| Formula | Space group | System | experiment | Theory | Remark | Result |
|---|---|---|---|---|---|---|
| orthorhombic CuSbS | Pnma | - | - | Boltzmann equation in r2SCAN | - | share of the lattice thermal conductivity that is tunnelling between modes at 300 K by the Boltzmann equation in r2SCAN 1.94 %; mean width of the phonons, as a share of their frequency, in r2SCAN at 300 K 2.6 % |
| LiMg8Au6 | R-3 | (11-20) surface | - | DFT-r2SCAN | - | surface energy 0.85 J/m² |
| monoclinic Mg2NbN3 | C2/c | - | - | DFT-r2SCAN | - | shear modulus 76 GPa; Young's modulus 197 GPa |
| monoclinic Cs2PaF7 | C2/c | - | - | DFT-r2SCAN | - | shear modulus 14 GPa; Young's modulus 36 GPa |
| trigonal Ba4TiSn3Si12O36 (0001) surface | P312 | - | - | DFT-r2SCAN | - | surface energy 1.66 J/m² |
| hexagonal LiPt | P-6m2 | - | - | the Boltzmann equation for a metal (r2SCAN, scaled by Ziman's formula, with PBEsol's spin-orbit correction) | - | phonon-limited resistivity at 77 K by Ziman's formula in r2SCAN, with any correction for spin-orbit coupling 0.89 μΩ cm |
| Mn2ScO5 | Cmcm | (100) surface | - | DFT-r2SCAN | - | surface energy 0.80 J/m² |
| hcp yttrium | - | - | shear modulus = 25.6 GPa (hexagonal), Young's modulus = 66.3 GPa (α) | DFT-r2SCAN | - | shear modulus 28 GPa; Young's modulus 69 GPa |
| orthorhombic Mn6Fe2Co (111) surface | Amm2 | - | - | DFT-r2SCAN | - | surface energy 2.12 J/m² |
| orthopyroxene magnesium metagermanate | - | - | optical gap = 5.68 eV (polycrystal, 295 K, diffuse reflectance); MgGeO3 (ilmenite, R-3): density = 4.97 g/cm³ | DFT-HSE06 | - | theoretical least direct gap 5.03 eV; density 4.25 g/cm³; energy above competing phases -14 meV/atom |
| orthorhombic BT2 (BaTi2O5) | Pnma | gap: HSE06, wavelength: 589, thickness: 500 | - | r2SCAN with independent particles and HSE06's gap, at 589 nm | - | refractive index at 589 nm, if that lies below the direct gap 2.092; birefringence at 589 nm, if that lies below the direct gap 0.107 |
| orthorhombic La2TiO5 | Cmcm | temperature: 300 | - | Boltzmann equation in the hybrid HSE06 | - | mean lattice thermal conductivity at 300 K by the Boltzmann equation in HSE06 3.19 W/(m K); lattice thermal conductivity in its worst direction at 300 K by the Boltzmann equation in HSE06 1.80 W/(m K); ratio of the best direction's lattice thermal conductivity to the worst's at 300 K by the Boltzmann equation in HSE06 2.67; mean width of the phonons, as a share of their frequency, at 300 K by the Boltzmann equation in HSE06 4.47 %; share of the lattice thermal conductivity that is tunnelling between modes at 300 K by the Boltzmann equation in HSE06 16.11 % |
| rhombohedral Zr2Ir3In2 (01-15) surface | R3m | - | - | DFT-r2SCAN | - | surface energy 1.69 J/m² |
| orthorhombic CuZn3InS5 | C2221 | - | - | DFT-r2SCAN | - | density 4.39 g/cm³; energy above competing phases 5 meV/atom; cohesive energy 3.39 eV/atom |
| rhombohedral InGeS | R-3m | - | - | HSE06 with spin-orbit coupling where it matters, at 300 K | - | density-of-states mass of the holes in HSE06 0.91 mₑ |
| trigonal Sc2CoAgSn2 | P3m1 | - | - | r2SCAN+rVV10 | - | bulk modulus 85 GPa |
| tetragonal ScV2Al4 | I4/mmm | - | - | DFT-r2SCAN | - | net moment 0.00 μB per atom |
| RuSn4 | Ccce | (111) surface | - | DFT-PBEsol | - | surface energy 0.77 J/m² |
| orthorhombic ZrAsTe | Immm | temperature: 600 | - | Boltzmann equation in r2SCAN+rVV10 | without scattering by electrons; metallic, and in good metals electrons carry most of the heat; the lattice part leaves out scattering by electrons, so may be too high | mean lattice thermal conductivity at 600 K by the Boltzmann equation in r2SCAN 5.08 W/(m K); lattice thermal conductivity in its worst direction at 600 K by the Boltzmann equation in r2SCAN 3.58 W/(m K); ratio of the best direction's lattice thermal conductivity to the worst's at 600 K by the Boltzmann equation in r2SCAN 2.06 |
| M'-type terbium orthotantalate | - | temperature: 300 | - | DFT-r2SCAN | - | lattice thermal conductivity in its best direction at 300 K by the Boltzmann equation in r2SCAN 9.04 W/(m K); mean lattice thermal conductivity with one isotope of each element at 300 K by the Boltzmann equation in r2SCAN 7.30 W/(m K); share of the heat-carrying phonons' scattering that is by four-phonon collisions at 300 K by the Boltzmann equation in r2SCAN 4.0 %; free path beyond which half of the heat is carried at 300 K by the Boltzmann equation in r2SCAN 32.1 nm; lattice thermal conductivity along a at 300 K by the Boltzmann equation in r2SCAN 8.13 W/(m K); lattice thermal conductivity along b at 300 K by the Boltzmann equation in r2SCAN 5.36 W/(m K) |
| tetragonal La5SiTe4 | I4/m | - | - | r2SCAN+rVV10 | - | energy of formation -1.69 eV per atom |
| orthorhombic thulium sesquitelluride (Tm2Te3) | Fddd | - | - | DFT-HSE06 | 4f levels left out | theoretical band gap 1.09 eV |
| Sm3CdN | Pm-3m | - | - | DFT-HSE06 | - | volume 24.2 Å³ per atom |
| orthorhombic Ca2AlCrO5 | Ima2 | - | - | r2SCAN+U | - | shear modulus 83 GPa; Young's modulus 210 GPa |